When Ba₄BiTe₂I [#139] is calculated with PBEsol (remark: without LO-TO splitting), the highest phonon wavenumber at q = 0 (without LO–TO splitting) is 103 cm⁻¹. When PbCd4Se5 [I-4] is calculated with PET-OMAD-S (machine-learned potential) (remark: without LO-TO splitting), the highest phonon wavenumber at q = 0 (without LO–TO splitting) is 185 cm⁻¹. When ordered LaRh₂Ga₀.₅Al₁.₅ [#115] is calculated with HSE06 (remark: without LO-TO splitting), the highest phonon wavenumber at q = 0 (without LO–TO splitting) is 345 cm⁻¹. We ran rev-vdW-DF2 on Zr2SnSe6 [P-31m] (remark: without LO-TO splitting) and found that its highest phonon wavenumber at q = 0 (without LO–TO splitting) is 238 cm⁻¹. When InAlZnO₄ [#160] is calculated with PBEsol (remark: without LO-TO splitting), the highest phonon wavenumber at q = 0 (without LO–TO splitting) is 675 cm⁻¹. When BeHg₃S₄ [#215] is calculated with PBEsol (remark: without LO-TO splitting), the highest phonon wavenumber at q = 0 (without LO–TO splitting) is 480 cm⁻¹. We ran SevenNet-l3i5 (machine-learned potential) on PbZn₅S₄Te₂ [#146] (remark: without LO-TO splitting) and found that its highest phonon wavenumber at q = 0 (without LO–TO splitting) is 280 cm⁻¹. When ScZrP₂ [#166] is calculated with N12 (remark: without LO-TO splitting), the highest phonon wavenumber at q = 0 (without LO–TO splitting) is 369 cm⁻¹. We ran PBEsol on CuCoAl2 [P4/mmm] (remark: without LO-TO splitting) and found that its highest phonon wavenumber at q = 0 (without LO–TO splitting) is 363 cm⁻¹. We ran PBEsol on ordered In₀.₅Ga₀.₅Sb₀.₇₅As₀.₂₅ [#6] (remark: without LO-TO splitting) and found that its highest phonon wavenumber at q = 0 (without LO–TO splitting) is 224 cm⁻¹. When Hf₂Cr [#12] is calculated with PET-OMat-S (machine-learned potential) (remark: without LO-TO splitting), the highest phonon wavenumber at q = 0 (without LO–TO splitting) is 240 cm⁻¹. When RbVP₂O₈ [#12] is calculated with PBEsol (remark: without LO-TO splitting), the highest phonon wavenumber at q = 0 (without LO–TO splitting) is 1195 cm⁻¹. We ran PET-OMat-S (machine-learned potential) on ThFe2Si2 [I4/mmm] (-1.2% uniaxial strain along [100]) (remark: without LO-TO splitting) and found that its highest phonon wavenumber at q = 0 (without LO–TO splitting) is 419 cm⁻¹. We ran PBEsol on LiCd₂GaS₄ [#82] (remark: without LO-TO splitting) and found that its highest phonon wavenumber at q = 0 (without LO–TO splitting) is 396 cm⁻¹. We ran LDA on hcp Ru [P63/mmc] (remark: without LO-TO splitting) and found that its highest phonon wavenumber at q = 0 (without LO–TO splitting) is 269 cm⁻¹. We ran PET-OMAD-S (machine-learned potential) on Cs4CdIn2Cl12 [R-3m] (remark: without LO-TO splitting) and found that its highest phonon wavenumber at q = 0 (without LO–TO splitting) is 302 cm⁻¹. When Ti3NbC3 [Cmcm] is calculated with MACE-MPA-0 (machine-learned potential) (remark: without LO-TO splitting), the highest phonon wavenumber at q = 0 (without LO–TO splitting) is 670 cm⁻¹. We ran PBEsol on SrGa₂ [#191] ([11̄00] axis strained uniaxially by +1.5%) (remark: without LO-TO splitting) and found that its highest phonon wavenumber at q = 0 (without LO–TO splitting) is 222 cm⁻¹. We ran PBEsol on BaTiP₂ [#166] (remark: without LO-TO splitting) and found that its highest phonon wavenumber at q = 0 (without LO–TO splitting) is 305 cm⁻¹. We ran r2SCAN+D3(BJ) on CO₂ [#167] (P = 2 GPa) (remark: without LO-TO splitting) and found that its highest phonon wavenumber at q = 0 (without LO–TO splitting) is 2421 cm⁻¹. When CO2 (alpha-CO2 (cubic), Pa-3) is measured, the highest zone-centre phonon is 2344 cm⁻¹ (film, 65 K, infrared transmission spectroscopy). We ran PET-MAD-S 1.6 (machine-learned potential) on NaBaLaBr₆ [#143] (remark: without LO-TO splitting) and found that its highest phonon wavenumber at q = 0 (without LO–TO splitting) is 150 cm⁻¹. We ran r2SCAN on Au₂Sb₃ [#194] (remark: without LO-TO splitting) and found that its highest phonon wavenumber at q = 0 (without LO–TO splitting) is 119 cm⁻¹. When Ga3PAs2 [I-4m2] is calculated with GFN1-xTB (tight binding) (remark: without LO-TO splitting), the highest phonon wavenumber at q = 0 (without LO–TO splitting) is 308 cm⁻¹. When Ag4Sn [C2/m] is calculated with HSE06 (remark: without LO-TO splitting), the highest phonon wavenumber at q = 0 (without LO–TO splitting) is 134 cm⁻¹.